Within DFT (LDA), antifluorite Mg₂Si (-1.5% biaxial strain parallel to (001)) is found to have a ΔE vs. the undeformed cell of 4.531 meV/atom and a mean in-plane stress (negative in compression) of -2.211 GPa. Ta3VC2 [P3m1] was studied in PET-MAD-S 1.6 (machine-learned potential), where its G_VRH equals 114.9 GPa, its E_VRH equals 295.7 GPa, its stiffness matrix element C11 equals 415.1 GPa, its stiffness matrix element C12 equals 114.3 GPa, its stiffness matrix element C13 equals 144.3 GPa and its stiffness matrix element C33 equals 449.4 GPa. 2H-CSi (-0.75% biaxial strain parallel to (101̄0)) was studied in HSE06@PBE, where its computed minimum direct band gap equals 5.037 eV. Experimentally, unstrained CSi (3C, F-43m) has a smallest direct gap of 6.0 eV (298 K). CCdS₃ [R3̄c, #167] was studied in SevenNet-0+D3(BJ) (machine-learned potential), where its heat of formation equals -0.1 eV/atom. Within DFT-PBEsol, Al₂IrNb [P4/mmm, #123] is found to have an orientation-averaged ρλ product of 11.11 10⁻¹⁶ Ω m², a ρ_0λ within the basal plane of 9.054 10⁻¹⁶ Ω m², a ρ_0λ along c of 20.31 10⁻¹⁶ Ω m², a ν_H of 0.327, an aggregate compressional wave velocity V_P of 5.587 km s⁻¹ and a polycrystalline transverse sound velocity of 2.833 km s⁻¹. stishovite (SiO2) [P42/mnm] (+1% uniaxial strain along [110]) was studied in GW (G0W0 from PBE), where its computed energy gap equals 8.1 eV. Measurements on unstrained SiO2 (P42/mnm) find an optical gap of 8.75 eV (single crystal, 290 K, optical absorption threshold). Within DFT (LDA), A15 SnV₃ [Pm3̄n, #223] is found to have a N(E) within ~0.2 eV of E_F of 1.471 states/eV per atom. Within DFT-PBEsol, AlCNb₂ MAX phase is found to have a phonon-induced electrical resistivity parallel to the basal plane at 300 K of 11.99 uOhm cm, a c-axis ρ_e-ph at 300 K of 56.50 uOhm cm, an electron-phonon coupling constant λ of 0.358 and an electron mean free path at 300 K of 8.912 nm. In experiments on it, the resistivity is 39 μΩ cm (211 MAX phase, 300 K) and the resistivity is 29 μΩ cm (300 K).